Task: estimate the r2SCAN+D3(BJ) result for LiH4PCO3 (P2_1/c) (+1.2% uniaxial strain along [010]) (remark: doubtful: the cell may not be fully relaxed).
Answer: hole effective mass (harmonic mean over directions) 3.884 mₑ, strain energy 0.116 meV atom⁻¹ and applied uniaxial stress (σ > 0 for tension) 0.236 GPa

Task: estimate the PET-MAD-S 1.6 (machine-learned potential) result for Sn2PbBeAs4 (I-4).
Answer: elastic stiffness c44 0.56 GPa and Voigt-Reuss-Hill Poisson ratio ν_VRH 0.461

Task: estimate the SCAN+rVV10 result for CrNb3N4 (R-3m) (remark: doubtful).
Answer: magnetic moment 0.28 μB per atom

Q: What does DFT (r2SCAN) give for In3PAsSb (Pm) (remark: doubtful)?
A: The extinction coefficient k at 589 nm is 1.065.

Task: estimate the DD-RSH-CAM result for VAsO5 (vanadyl arsenate) (P4/nmm) (on the lattice of VPO5).
Answer: strong optical absorption onset E_onset at 10 μm⁻¹ 5.899 eV, reflectivity at 589 nm 10.47 %, n at 589 nm 1.957, extinction coefficient k at 589 nm 0.000, n at 193 nm 2.657 and extinction coefficient k at 193 nm 0.274

Q: What does r2SCAN+rVV10 give for GaAgSTe (R3m)?
A: The theoretical direct band gap is 0.783 eV.

Q: What does DFT (r2SCAN) give for MgCdScN (Pm) (Pm order with 33% unlike pairs)?
A: The calculated density is 4.499 g/cc and the mean distance to the closest neighbouring atom is 2.417 angstrom.

Q: What does PET-MAD-S 1.6 (machine-learned potential) give for Pb5In7 (Pmm2) (+2.25% biaxial strain in the (001) plane)?
A: The strain energy is 1.831 meV atom⁻¹ and the average in-plane normal stress (+ tensile, − compressive) is 0.491 GPa.

Task: estimate the DFT-PBEsol result for Si5GeC4 (Imm2).
Answer: density of states within about 0.2 eV of the Fermi energy 0.097 states/eV per atom

Task: estimate the MACE-MPA-0 (machine-learned potential) result for Sn3InO (Cmcm).
Answer: lowest q = 0 optical phonon frequency ν_opt (minus sign if imaginary) -198.1 cm-1

In the lab, C4H5F2NO2 (P21/c) shows a = 9.27, b = 5.338, c = 10.816 Å (single crystal, 293 K, single-crystal X-ray diffraction, on the paper's own axes).
Task: estimate the r2SCAN+D3(BJ) result for C4H5F2NO2 (P2_1/c) (at 4.5 GPa).
Answer: lattice parameter a 8.786 angstrom, unit-cell parameter b 4.841 angstrom, unit cell dimension c 9.971 angstrom, calculated density 2.154 g/cc, mean distance to the closest neighbouring atom 1.175 angstrom and minimum distance from C to its nearest neighbors 1.081 angstrom

Q: What does DFT (r2SCAN) give for Ti8C2N3 (C2/m)?
A: The atomic volume is 11.9 Å³ per atom.

Q: What does hybrid DFT (HSE06) give for BaCu3O4 (Cmmm) (remark: doubtful)?
A: The largest single-site spin moment (m_max) is 0.646 μ_B.

When unstrained SrCu2O2 (I41/amd) is measured, the band gap is 3.3 eV (298 K).
Task: estimate the DFT-PBEsol result for SrCu2O2 (I41/amd) (+2.25% uniaxial strain along [110]).
Answer: theoretical E_gap 1.65 eV

Task: estimate the rVV10 result for C5H4Br2OS2 (C2/c) (at 4 GPa).
Answer: theoretical direct band gap 1.862 eV

Task: estimate the SCAN result for KB2BiO6 (R-3).
Answer: atomic volume 13.3 Å³ per atom

Task: estimate the BEEF-vdW result for GaCu9Sc2 (P4/mmm) (on the lattice of Sc2Co9Ga).
Answer: density of states within about 0.4 eV of the Fermi energy 0.560 states/eV per atom

Task: estimate the DFT (r2SCAN) result for SnBa4 (I4/m).
Answer: elastic stiffness c33 31.81 GPa, elastic stiffness c44 8.95 GPa, Voigt-Reuss-Hill Poisson ratio ν_VRH 0.273, aggregate compressional wave velocity VP 2.178 km/s, transverse elastic wave velocity in the polycrystal 1.217 km/s and Debye temperature from elastic wave velocities 106.2 K

Q: What does mBEEF give for CoLaSb2 (P4/nmm)?
A: The magnetic moment is 0.33 μB per atom.

Task: estimate the DFT-PBEsol result for Pd3In (Pm-3m) (+1.2% biaxial strain in the (110) plane).
Answer: density of states within about 0.2 eV of the Fermi energy 0.833 states/eV per atom, average vF 3.488 10⁵ m/s, strain energy 3.132 meV atom⁻¹ and average in-plane normal stress (+ tensile, − compressive) 2.873 GPa

Q: What does DFT-PBEsol give for NiScNS (P4/mmm)?
A: The calculated density is 4.944 g/cc, the mean distance to the closest neighbouring atom is 2.243 angstrom, the lattice parameter a is 3.172 angstrom, the unit cell dimension c is 4.999 angstrom and the mean distance between the sulfur site and the 6 closest atoms is 2.328 angstrom.

Experimentally, ScVO4 (I41/amd) has a density of 3600 kg/m³.
Task: estimate the DFT (r2SCAN) result for scheelite-type scandium vanadate (I4_1/a).
Answer: lattice parameter a 4.865 angstrom, unit cell dimension c 10.63 angstrom, calculated density 4.221 g/cc and mean distance to the closest neighbouring atom 1.809 angstrom

Q: What does MACE-MPA-0 (machine-learned potential) give for BaAlBr6 (Fm-3m)?
A: The bulk elastic modulus is 17 GPa.

Task: estimate the PBE0 result for Cs2CuAuCl2Br4 (I4/mmm) (-3% uniaxial strain along [100]).
Answer: theoretical direct band gap 1.849 eV